First-principles data

crystal, symmetry, case, measured, theory, remark, result
ScBN2, P3m1, -, -, PET-OMAD-S (machine-learned potential), doubtful: the cell is unstable against strain in DFT, elastic constant C11 -1148 GPa; elastic constant C12 1424 GPa; elastic constant C13 161.6 GPa; elastic constant C33 346.7 GPa; elastic constant C44 -904.4 GPa
Al2NP, P-4m2, "Pm ordered phase, 67% dissimilar pairs", -, r²SCAN, -, ΔE relative to the R3m configuration -66.39 meV per atom
Pt2PdNiSi4, Pm, -, -, MACE-MPA-0 (machine-learned potential), without LO-TO splitting, ω_max(Γ) 390 cm^-1
ZrCrTl, P63/mmc, -, -, GGA-PBE, -, largest local magnetic moment (spin contribution) 3.260 μB
NaFeHf2O6, I-42m, -, -, PET-OMat-S (machine-learned potential), not the ground state, lowest zone-centre optic mode frequency (negative when imaginary) -236.1 cm^-1
NaTiNBr, R3m, -, -, optB86b-vdW, doubtful: the smearing may have much effect on the result, net spin moment 0.25 μB/atom
Si3C2Ge, P3m1, -, -, GGA-PBE, -, a 3.208 Å; lattice parameter c 8.834 Å; D_calc 3.816 g/cc; average nearest-neighbour interatomic distance 1.986 Å
CsKPdBr4, Pmmm, -, -, GGA-PBE, -, a 4.663 Å; lattice parameter b 7.509 Å; lattice parameter c 8.082 Å; D_calc 3.509 g/cc; average nearest-neighbour interatomic distance 2.802 Å; shortest bond length from K to its first coordination sphere 3.519 Å
ZrWHfC3, P3m1, -, -, GGA-PBE, -, density of states within about 0.2 eV of the Fermi energy 0.253 states/eV per atom
ScCu4In3O8, C2/m, "(001) biaxial strain, ε = +0.8%", -, MACE-MPA-0 (machine-learned potential), -, mean atomic volume 14.2 Å³/atom
Li2Sr2PAs, Pmm2, -, -, PET-MAD-S 1.6 (machine-learned potential), -, K_0 42 GPa
defect chalcopyrite CdGa2Se4, -, "(001) biaxial strain, ε = +4.5%", -, mBJ, -, hole effective mass (harmonic mean over directions) 0.719 m_0
Ca2TiNbSe6, P-3m1, -, -, PET-OMAD-S (machine-learned potential), without LO-TO splitting, ω_max(Γ) 298 cm^-1
BAs, -, 2D sheet, -, r²SCAN, -, IP 5.09 eV
Ba2MnHgS4, P4/mmm, under +4.5% shear between [100] and [001], -, GGA-PBE, -, net spin moment 0.53 μB/atom
Y2SiWO8, I-4, under uniaxial strain of +1.5% in the [001] direction, -, PET-OMat-S (machine-learned potential), -, mean atomic volume 12.0 Å³/atom
WMoS4, P-6m2, at 3 GPa, "WMoS4 (alloy, P63/mmc) at ambient pressure: smallest direct gap 1.85 eV (photoluminescence)", PBEsol0, -, calculated minimum direct band gap 2.958 eV
Li2NbTaO6, R3, -, -, LAK, -, calculated electronic band gap 4.66 eV
cobalt pentlandite (Co9S8), -, under uniaxial strain of -1% in the [001] direction, -, r²SCAN, -, density of states within about 0.4 eV of the Fermi energy 0.407 states/eV per atom; strain energy E_s 0.954 meV per atom; stress along the uniaxial loading direction (positive for tension) -2.144 GPa
CrS2, I-42d, -, -, rev-vdW-DF2, -, mean atomic volume 21.3 Å³/atom
ordered AlP0.5As0.5, R3m, -, -, PBE+D3(BJ), -, mean atomic volume 21.5 Å³/atom
Pt3Ni3Al2, Pmmm, -, -, GGA-PBE, -, net spin moment 0.17 μB/atom
cubic perovskite MgTiO3, -, -, -, GGA-PBEsol, -, G_H 91.32 GPa; VRH Young's modulus 236.9 GPa; elastic constant C11 365.4 GPa; elastic constant C12 108.9 GPa; elastic constant C44 72.57 GPa
KNaTiO3, C2/c, -, -, PET-OMAD-S (machine-learned potential), -, mean atomic volume 14.2 Å³/atom
Si3CO8, C2/m, under 4 GPa, -, MACE-MPA-0+D3(BJ) (machine-learned potential), -, mean atomic volume 7.7 Å³/atom
ordered In0.5Al0.5P, Ima2, -, -, GFN1-xTB (tight binding), -, mean atomic volume 23.8 Å³/atom
Ga5AlN6, P3m1, "biaxially strained by +2.4% in the (0001) plane, cell otherwise fixed", -, HSE06@PBE, -, calculated electronic band gap 3.11 eV
CuFeSe2, P3m1, -, -, GGA-PBEsol, -, density of states within about 0.2 eV of the Fermi energy 1.046 states/eV per atom; Fermi-surface average of v_F 1.953 10⁵ m/s; DOS spin polarization near E_F -36.10 %; largest local magnetic moment (spin contribution) 3.088 μB
InAlO3, P63/mmc, under 3 GPa, -, HSE06@PBE, -, calculated minimum direct band gap 4.459 eV
PtPdSi, P-62m, -, -, DFT-LDA, -, mean atomic volume 14.0 Å³/atom
LiBiSn2O6, R3, -, -, SCAN, -, hole effective mass (harmonic mean over directions) 1.775 m_0
PbSiGe2, P3m1, -, -, MACE-MPA-0 (machine-learned potential), -, mean atomic volume 26.6 Å³/atom